Simulation summary

## hexagonal HfZrTiN3 (P-6m2, #187)
PET-MAD-S 1.6 (machine-learned potential) results
bulk elastic modulus: 242 GPa

## rhombohedral ordered ZnS0.75Te0.25 (R3m, #160), uniaxial strain ε = -1.5% along [0001]
LDA results
V/N: 20 A^3/atom

## trigonal TiSnTe4 (P3m1, #156)
r2SCAN+rVV10 results
near-Fermi-level density of states (DOS, window half-width ≈ 0.2 eV): 0.434 states/eV per atom

## tetragonal LaRh2Si2N (I4/mmm, #139)
PET-OMAD-S (machine-learned potential) results
lowest Γ-point phonon frequency excluding acoustic modes (imaginary reported as negative): 87.34 cm⁻¹

## tetragonal La5ScIn2N2 (I4/mmm, #139)
HSE06 results
lowest Γ-point phonon frequency excluding acoustic modes (imaginary reported as negative): 41.62 cm⁻¹

## monoclinic Ag3AlGa2O6 (C2/m, #12)
PBEsol results
remark: without LO-TO splitting
ω_max(Γ): 561 cm⁻¹

## tetragonal Sc2AsN (P4/mmm, #123)
r2SCAN results
near-Fermi-level density of states (DOS, window half-width ≈ 0.2 eV): 0.059 states/eV per atom

## CaCu2Si2N (Fmmm)
HSE12 results
computed band gap: 0.0 eV

## rhombohedral SnH (R-3m, #166)
PBE0 results
remark: doubtful
computed band gap: 1.0 eV

## YCuSi (Cmcm)
r2SCAN results
near-Fermi-level density of states (DOS, window half-width ≈ 0.4 eV): 0.404 states/eV per atom

## tetragonal Ta3Cu (P4/mmm, #123)
r2SCAN results
near-Fermi-level density of states (DOS, window half-width ≈ 0.2 eV): 0.891 states/eV per atom
mean Fermi velocity ⟨vF⟩: 3.646 10⁵ m/s

## monoclinic MgZn3S2SeTe (Pm, #6)
AM05 results
remark: doubtful: it includes the strain energy of another functional's geometry
heat of formation: -0.7 eV/atom

## triclinic YZr4O9 (P1, #1)
r2SCAN+D3(BJ) results
computed band gap: 0.0 eV

## B-vanadium pentoxide (C2/c, #15)
DD-PBE0 results
computed smallest direct gap: 2.530 eV
observed: V2O5 (Pmmn): smallest direct gap 2.3 eV (powder, diffuse reflectance)

## rhombohedral Cd2Fe3Si (R-3m, #166)
PBEsol results
heat of formation: 0.0 eV/atom

## rhombohedral Ge5S2Se2Te (R3m, #160)
PBEsol results
remark: doubtful: it relaxed to a cell whose proportions differ from the given one's by over 8%
V/N: 22 A^3/atom

## tetragonal germanium dioxide, (110) biaxial strain, ε∥ = -2.25%, ε⊥ = 0
PBEsol results
lowest Γ-point phonon frequency excluding acoustic modes (imaginary reported as negative): 117.1 cm⁻¹
average high-frequency dielectric constant: 4.223
zero-frequency electronic refractive index (directional average): 2.055
observed: unstrained GeO2 (P42/mnm): electronic permittivity 4.4 (along c); unstrained GeO2 (crystalline, 6-coordinated Ge, P42/mnm): refractive index 2.016 (at 589 nm, mean over crystal directions if anisotropic)

## orthorhombic Sc3AlO (Pmmm, #47)
PBEsol results
V/N: 17 A^3/atom

## monoclinic Sb6S3Se2Te4 (Cm, #8)
HISS+SOC results
computed band gap: 0.3 eV

## LiZn2AlSe4 (I-42m)
optB88-vdW results
CBM effective mass: 0.16 mₑ

## monoclinic Li2MgZrSe4 (P2/m, #10)
PBEsol results
computed band gap: 0.4 eV

## trigonal In5Al3P5As3 (P3m1, #156)
DD-PBE0 results
computed smallest direct gap: 1.295 eV

## rhombohedral ordered InAs0.6Sb0.4 (R3m, #160)
PBEsol results
bulk elastic modulus: 49 GPa

## hexagonal NbCu (P63/mmc, #194)
HISS results
remark: without LO-TO splitting
ω_max(Γ): 364 cm⁻¹

## monoclinic bismuth selenoiodide (C2/m, #12)
RS-DDH results
computed band gap: 1.9 eV
observed: BiSeI (Pnma): optical gap 1.32 eV (light polarised E perpendicular to c)

## monoclinic HfPt3S3Se5 (Pm, #6)
PET-OMAD-S+D3(BJ) (machine-learned potential) results
remark: doubtful: it relaxed to a cell whose proportions differ from the given one's by over 8%
heat of formation: -0.6 eV/atom

## tetragonal titanium trialuminide (I4/mmm, #139), using the CrAl3 cell parameters
r2SCAN results
computed band gap: 0.0 eV
observed: unstrained TiAl3 (phase not stated): band gap 0 eV (metallic, no gap)

## tetragonal MgAu2Se4 (I41/a, #88)
PBEsol results
remark: doubtful
static dielectric constant: 30

## cubic TiAuGa (F-43m, #216), using the HfAuGa cell parameters
PET-OMAD-S (machine-learned potential) results
lowest Γ-point phonon frequency excluding acoustic modes (imaginary reported as negative): 157.7 cm⁻¹

## monoclinic KMgCuS2 (P2/c, #13), external pressure of 1.5 GPa
r2SCAN results
unit-cell parameter a: 7.107 Å
b lattice parameter: 5.383 Å
lattice constant c: 6.171 Å
ρ_calc: 2.855 g/cm3
mean distance to the closest neighbouring atom: 2.419 Å

## tetragonal thorium nitride bromide (P4/nmm, #129)
r2SCAN+D3(BJ) results
V/N: 21 A^3/atom

## zinc-blende ZnSe (F-43m, #216), uniaxial strain ε = +4.5% along [110]
r2SCAN results
computed band gap: 1.7 eV
observed: unstrained ZnSe (F-43m): band gap 2.7 eV (bulk)